Calculated properties

Nd2MnO4 [I4/mmm] was studied in PBEsol+SOC, where its maximum atom-resolved spin moment equals 3.003 μB and its highest atom-resolved orbital moment mL in absolute value equals 2.273 μB.
Within HSE06, cubic ScHfIrCo [F-43m] (ε_biax = +2% in the (110) plane) is found to have a calculated energy gap of 0.00 eV.
monoclinic ordered RbTe0.75Se0.25 [Pm] was studied in M08-HX, where its calculated energy gap equals 3.85 eV.
Within HSE06, SrTiNiAs2 [I-4m2] (remark: doubtful) is found to have a calculated direct gap Eg,dir of 0.599 eV.
triclinic C6H14N2O10 [P-1] was studied in HSE06+D3(BJ), where its E_form equals -0.59 eV per atom.
monoclinic MgBePb4S6 [Cm] was studied in HSE06, where its calculated energy gap equals 2.42 eV.
BaNi2Si [P63/mmc] was studied in HISS, where its mean atomic volume equals 19.4 Å3/atom.
tetragonal Mn6GaGe [P4/mmm] ((100)-plane biaxial strain: +2%, cell clamped out of plane) was studied in PBEsol, where its electronic density of states near the Fermi level (within about 0.2 eV) equals 0.896 states/eV per atom, its spin polarisation near the Fermi level equals -8.93 %, its maximum atom-resolved spin moment equals 2.953 μB, its strain energy equals 9.377 meV/atom and its direction-averaged in-plane stress σip (positive for tension) equals 6.067 GPa.
rhombohedral Hf2GaC [R3m] was studied in r2SCAN+SOC, where its electronic density of states near the Fermi level (within about 0.2 eV) equals 0.243 states/eV per atom and its mean carrier speed at the Fermi energy equals 6.382 10⁵ m/s.
Measurements on unstrained ZrSi2 (Cmcm) find a volume of 16.71 Å³/atom (diffraction). Within r2SCAN, C49 ZrSi2 (+2.25% strain applied along the [100] axis) is found to have a mean atomic volume of 16.9 Å3/atom.
monoclinic ordered Si0.5Sn0.5 [Cm] (ε_biax = -1.5% in the (001) plane) was studied in r2SCAN, where its strain energy equals 5.367 meV/atom and its direction-averaged in-plane stress σip (positive for tension) equals -1.957 GPa.
Measurements on MnTe (P63mc) find a = 4.48, c = 7.32 Å (wurtzite, 298 K). Measurements on MnTe (hexagonal, P63/mmc) find a density of 6 g/cm³ (298 K). wurtzite MnTe was studied in PBEsol (remark: not the ground state), where its length of lattice vector a equals 4.426 Å, its lattice parameter c equals 7.218 Å, its mass per unit volume equals 4.950 g/cm^3, its average nearest-neighbor distance equals 2.708 Å, its shortest Te–X distance (X in the first shell) equals 2.708 Å and its longest Te–X distance (X = first-shell neighbor) equals 2.713 Å.
Within SevenNet-l3i5 (machine-learned potential), cubic NbCoNiAl [F-43m] ((001)-plane biaxial strain: -1.5%, cell clamped out of plane) is found to have a strain energy of 6.682 meV/atom and a direction-averaged in-plane stress σip (positive for tension) of -5.563 GPa.
Within PBEsol, tetragonal Rb3MnO4 [I-42m] (at a pressure of 0.5 GPa) is found to have a total magnetic moment per atom of 0.25 μ_B/atom.
Within SevenNet-l3i5 (machine-learned potential), cubic HfRu3C [Pm-3m] ((110)-plane biaxial strain: +1.6%, cell clamped out of plane) is found to have a strain energy of 11.88 meV/atom and a direction-averaged in-plane stress σip (positive for tension) of 8.411 GPa.
trigonal La3LuSc2O9 [P3m1] (ε_biax = -1% in the (0001) plane) was studied in HSE06, where its electron effective mass m* equals 1.58 m_e.